Pd<sub>3</sub>Pt<sub>3</sub>Sn<sub>2</sub>Ge (P-62m, no. 189); r2SCAN; shear modulus 42.4 GPa; Young's modulus 118 GPa
LuCu<sub>5</sub>S<sub>4</sub> (P2/m, no. 10); r2SCAN; electronic permittivity by r2SCAN 9.26
Ba<sub>2</sub>UHfO<sub>6</sub> (Fm-3m, no. 225); r2SCAN (remark: the magnetic order is undecided); largest atomic moment 1.62 μB; magnetisation 0.14 T; lead of parallel spins over the best other order 0.4 meV per magnetic atom
Gd<sub>2</sub>Pd<sub>3</sub>Pt<sub>3</sub> (Im-3m, no. 229); r2SCAN (remark: the magnetic order is undecided); net magnetic moment 0.00 μB per atom
half-Heusler MnCoSb (F-43m); PBE; net magnetic moment 1.00 μB per atom [experimental value: saturation moment per atom 1.4 μB (C1b)]
Mn11SiO24 (P2), compare: mixture; PBEsol against the same mixture; energy in PBEsol above the mixture of its competing phases 23 meV per atom
Li<sub>2</sub>CoI<sub>2</sub>Cl<sub>2</sub> (Cmmm, no. 65); r2SCAN+rVV10; density 3.99 g/cm³; energy above competing phases 87 meV/atom; cohesive energy 3.20 eV/atom
Ba<sub>2</sub>P<sub>7</sub>I (P2<sub>1</sub>/m, no. 11); r2SCAN; volume 27.3 Å³ per atom
Cs<sub>3</sub>FeCl<sub>5</sub> (Cmcm, no. 63); r2SCAN+rVV10 (remark: the magnetic order is undecided); net magnetic moment 0.44 μB per atom
La<sub>2</sub>OCl<sub>4</sub> (P2<sub>1</sub>/m, no. 11), non-spin-polarized; r2SCAN+rVV10; volume 22.2 Å³ per atom
Fe<sub>2</sub>AsSe<sub>3</sub> (C2/m, no. 12); r2SCAN+rVV10; calculated band gap 0.00 eV
CoMnPN<sub>3</sub> (P2<sub>1</sub>, no. 4); HSE06; calculated band gap 3.01 eV
TaRhGe (Pnma, no. 62); PBEsol; volume 15.0 Å³ per atom
NaBi(BO<sub>3</sub>)<sub>2</sub> (Pa-3, no. 205); r2SCAN; density 5.07 g/cm³; energy above competing phases 138 meV/atom; cohesive energy 5.12 eV/atom
Th<sub>2</sub>FeSb<sub>2</sub> (Pn-3m, no. 224); r2SCAN; volume 27.5 Å³ per atom
aluminum phosphate (AlPO<sub>4</sub>) (P2<sub>1</sub>, no. 4); r2SCAN; volume 15.3 Å³ per atom [experimental value: AlPO4 (P3121): volume 12.89 Å³/atom (diffraction)]